1. rock-salt chromium nitride: optB86b-vdW isotropic shear modulus 155 GPa, isotropic Young's modulus 389 GPa, isotropic Poisson's ratio 0.253 [expt.: Young's modulus = 400 GPa (B1-NaCl); CrN (Fm-3m): Poisson's ratio = 0.22 (film)]
2. AlB2-type magnesium diboride in P6/mmm, #191: DFT-PBEsol isotropic shear modulus 123 GPa, isotropic Young's modulus 290 GPa, isotropic Poisson's ratio 0.182, elastic constant C11 432 GPa, elastic constant C12 61.9 GPa, elastic constant C13 38.0 GPa [expt.: shear modulus = 115.6 GPa (polycrystal, 295 K, resonant ultrasound spectroscopy), Young's modulus = 273.5 GPa (ceramic, resonant ultrasound spectroscopy), Poisson's ratio = 0.183 (ceramic, resonant ultrasound spectroscopy)]
3. zinc-blende aluminum arsenide: revPBE isotropic shear modulus 39.7 GPa, isotropic Young's modulus 98.8 GPa, isotropic Poisson's ratio 0.245, elastic constant C11 101 GPa, elastic constant C12 46.2 GPa, elastic constant C13 46.2 GPa [expt.: shear modulus = 44 GPa, Young's modulus = 116 GPa, Poisson's ratio = 0.27, C11 = 119.9 GPa (zincblende), C12 = 57.5 GPa (zincblende)]
4. orthorhombic ZnBi2B2O7 in Pba2: AM05 isotropic shear modulus 46.8 GPa, isotropic Young's modulus 120 GPa, isotropic Poisson's ratio 0.286, elastic constant C11 163 GPa, elastic constant C12 57.8 GPa, elastic constant C13 61.4 GPa
5. nitinol austenite: r2SCAN+rVV10 isotropic shear modulus 35.3 GPa, isotropic Young's modulus 99.5 GPa, isotropic Poisson's ratio 0.407, elastic constant C11 208 GPa, elastic constant C12 164 GPa, elastic constant C13 164 GPa [expt.: Young's modulus = 83 GPa (austenite), Poisson's ratio = 0.33 (austenite, typical value for wire), C11 = 180 GPa (B2), C12 = 150 GPa (B2); TiNi (phase not stated): shear modulus = 27 GPa (parent (austenite) phase)]
6. naquite (iron monosilicide): MS2 isotropic shear modulus 176 GPa, isotropic Young's modulus 426 GPa, isotropic Poisson's ratio 0.212, elastic constant C11 462 GPa, elastic constant C12 139 GPa, elastic constant C13 139 GPa [expt.: shear modulus = 116.5 GPa (ultrasonic interferometry with synchrotron X-rays), Young's modulus = 310 GPa, C11 = 346.3 GPa (single crystal, 6.5 K, ultrasonic pulse-echo), C12 = 112.9 GPa (single crystal, 292.8 K, ultrasonic pulse-echo)]
7. rock-salt potassium chloride in Fm-3m, #225: LAK isotropic shear modulus 12.0 GPa, isotropic Young's modulus 30.9 GPa, isotropic Poisson's ratio 0.284, elastic constant C11 58.2 GPa, elastic constant C12 6.7 GPa, elastic constant C13 6.7 GPa [expt.: shear modulus = 9.46 GPa (rock salt, single crystal, 298 K, Hill average of single-crystal elastic constants, ultrasonic pulse), Young's modulus = 25 GPa (cubic, 293 K, polycrystal average from single-crystal data), Poisson's ratio = 0.29 (rocksalt), C11 = 39.8 GPa (rock-salt, single crystal, 293 K), C12 = 7 GPa (single crystal, ultrasonic)]
8. CrOCl (chromium(III) oxychloride) in Pmmn, #59: r2SCAN+U+rVV10 isotropic shear modulus 35.7 GPa, isotropic Young's modulus 86.6 GPa, isotropic Poisson's ratio 0.212, elastic constant C11 194 GPa, elastic constant C12 34.7 GPa, elastic constant C13 16.3 GPa